PdTa2S3Se3 (Cm) was studied in r2SCAN, where its near-Fermi-level density of states (DOS, window half-width ≈ 0.2 eV) equals 0.132 states/eV per atom.
Within PBEsol, a film with its surfaces parallel to the (110) planes of CoAl (cobalt aluminide) (t ≈ 8 Å, outermost Al atoms replaced with Ge) is found to have a near-Fermi-level density of states (DOS, window half-width ≈ 0.2 eV) of 0.627 states/eV per atom.
Within PBE, δ′-niobium nitride(10-10) surface (P63/mmc, No. 194) (5.1 Å slab) is found to have a near-Fermi-level density of states (DOS, window half-width ≈ 0.2 eV) of 0.781 states/eV per atom.
A free-standing 2D crystal of 6R-tantalum disulfide (4L) was studied in PBE+D3(BJ), where its near-Fermi-level density of states (DOS, window half-width ≈ 0.2 eV) equals 0.568 states/eV per atom.
Within PBE, the (001) surface of rock-salt HfC (Fm-3m) (11.5 Å film) is found to have a near-Fermi-level density of states (DOS, window half-width ≈ 0.2 eV) of 0.142 states/eV per atom.
orthorhombic V3B4(100) surface (Immm, No. 71) (5.9 Å slab) was studied in r2SCAN, where its near-Fermi-level density of states (DOS, window half-width ≈ 0.2 eV) equals 0.479 states/eV per atom.
Within PBEsol, CaBe2Ge2-type Ni2LaAs2(100) surface (4.2 Å slab) is found to have a near-Fermi-level density of states (DOS, window half-width ≈ 0.2 eV) of 0.589 states/eV per atom.
A (001) slab of orthorhombic TaB (tantalum monoboride) (Cmcm, No. 63) (7.9 Å slab) was studied in PBEsol, where its near-Fermi-level density of states (DOS, window half-width ≈ 0.2 eV) equals 0.255 states/eV per atom.
tetragonal NiCoFe2(110) surface (P4/mmm, No. 123) (3.4 Å slab) was studied in PBE, where its near-Fermi-level density of states (DOS, window half-width ≈ 0.2 eV) equals 1.251 states/eV per atom, its spin polarization near the Fermi level equals -66.03 % and its largest local spin magnetic moment μ_spin equals 2.818 μ_B.
orthorhombic ordered Hf0.5Ti0.5Si2 (Amm2, No. 38) was studied in PBEsol, where its near-Fermi-level density of states (DOS, window half-width ≈ 0.2 eV) equals 0.237 states/eV per atom.
Within AM05, monoclinic PdCoSi2(010) surface (P21/m, No. 11) (9.9 Å slab) is found to have a near-Fermi-level density of states (DOS, window half-width ≈ 0.2 eV) of 0.394 states/eV per atom.
Within PBEsol, 4H-silver(0001) surface (P63/mmc, No. 194) (7.0 Å slab) is found to have a near-Fermi-level density of states (DOS, window half-width ≈ 0.2 eV) of 0.303 states/eV per atom.
TiSi2-type titanium digermanide(100) surface (11.2 Å slab) was studied in LDA, where its near-Fermi-level density of states (DOS, window half-width ≈ 0.2 eV) equals 0.659 states/eV per atom.
rock-salt lanthanum monoselenide(001) surface (12.2 Å slab) was studied in PBEsol, where its near-Fermi-level density of states (DOS, window half-width ≈ 0.2 eV) equals 0.678 states/eV per atom.
Within LDA, MnP-type nickel monosilicide(001) surface (Pnma, No. 62) (8.3 Å slab) is found to have a near-Fermi-level density of states (DOS, window half-width ≈ 0.2 eV) of 0.499 states/eV per atom.
orthorhombic PdTiSi2 (Pmn21, No. 31) was studied in r2SCAN, where its near-Fermi-level density of states (DOS, window half-width ≈ 0.2 eV) equals 0.381 states/eV per atom.
cubic PbGe (F-43m, No. 216) was studied in LDA, where its near-Fermi-level density of states (DOS, window half-width ≈ 0.2 eV) equals 0.207 states/eV per atom and its average electron speed at the Fermi level equals 8.201 10⁵ m/s.
Within LDA (VWN), fluorite-type nickel disilicide(111) surface (9.4 Å slab) is found to have a near-Fermi-level density of states (DOS, window half-width ≈ 0.2 eV) of 0.356 states/eV per atom.
trigonal NiFeMn(11-20) surface (P3m1, No. 156) (6.1 Å slab) was studied in r2SCAN (remark: doubtful: a missing or small moment may come from starting with too little spin, or none), where its near-Fermi-level density of states (DOS, window half-width ≈ 0.2 eV) equals 1.453 states/eV per atom.
Within PBEsol, the (110) surface of MoN (I4/mmm) (4.0 Å film) is found to have a near-Fermi-level density of states (DOS, window half-width ≈ 0.2 eV) of 0.415 states/eV per atom.
Within PBEsol, Cu2TlS2 (I4/mmm) is found to have a near-Fermi-level density of states (DOS, window half-width ≈ 0.2 eV) of 0.536 states/eV per atom.
cubic NiSiAs(110) surface (F-43m, No. 216) (9.9 Å slab) was studied in r2SCAN, where its near-Fermi-level density of states (DOS, window half-width ≈ 0.2 eV) equals 0.427 states/eV per atom.
The (101) surface of ZrGeSb (P4/nmm) (6.9 Å film) was studied in PBEsol, where its near-Fermi-level density of states (DOS, window half-width ≈ 0.2 eV) equals 0.438 states/eV per atom.
rhombohedral Bi3Se4 (R-3m, No. 166) was studied in PBE+D3, where its near-Fermi-level density of states (DOS, window half-width ≈ 0.2 eV) equals 0.400 states/eV per atom.
The (100) surface of Co2NiSi6 (Immm) (5.7 Å film) was studied in PBEsol, where its near-Fermi-level density of states (DOS, window half-width ≈ 0.2 eV) equals 0.499 states/eV per atom.
Within LDA, tetragonal Fe2LaSi2(100) surface (I4/mmm, No. 139) (6.1 Å slab) (remark: doubtful) is found to have a near-Fermi-level density of states (DOS, window half-width ≈ 0.2 eV) of 1.383 states/eV per atom.
hexagonal AlCoTi4N2 (P-6m2, No. 187) was studied in PBEsol, where its near-Fermi-level density of states (DOS, window half-width ≈ 0.2 eV) equals 0.726 states/eV per atom.
Within PBE, rock-salt scandium nitride(110) surface (Fm-3m, No. 225) (4.7 Å slab) is found to have a near-Fermi-level density of states (DOS, window half-width ≈ 0.2 eV) of 0.257 states/eV per atom.
tetragonal Mn2CsP2 (I4/mmm, No. 139) was studied in PBE, where its near-Fermi-level density of states (DOS, window half-width ≈ 0.2 eV) equals 0.649 states/eV per atom, its spin polarization near the Fermi level equals -67.16 % and its largest local spin magnetic moment μ_spin equals 1.845 μ_B. As measured, it has an ordered moment of 2.94 μB (for Mn, at 3.5 K, by neutron diffraction, on a powder).
orthorhombic ordered PtGe0.5Si0.5 (Pmn21, No. 31) was studied in rSCAN, where its near-Fermi-level density of states (DOS, window half-width ≈ 0.2 eV) equals 0.230 states/eV per atom.
rhombohedral VTiC2(11-20) surface (R-3m, No. 166) (7.5 Å slab) was studied in PBE, where its near-Fermi-level density of states (DOS, window half-width ≈ 0.2 eV) equals 0.362 states/eV per atom.
A film with its surfaces parallel to the (101) planes of CuO (cupric oxide) (t ≈ 8 Å, outermost O atoms replaced with Se) was studied in PBE+U (remark: doubtful: the cells may be in different spin or electronic states, so their differences needn't come from the stated change), where its near-Fermi-level density of states (DOS, window half-width ≈ 0.2 eV) equals 0.217 states/eV per atom and its largest local spin magnetic moment μ_spin equals 0.637 μ_B.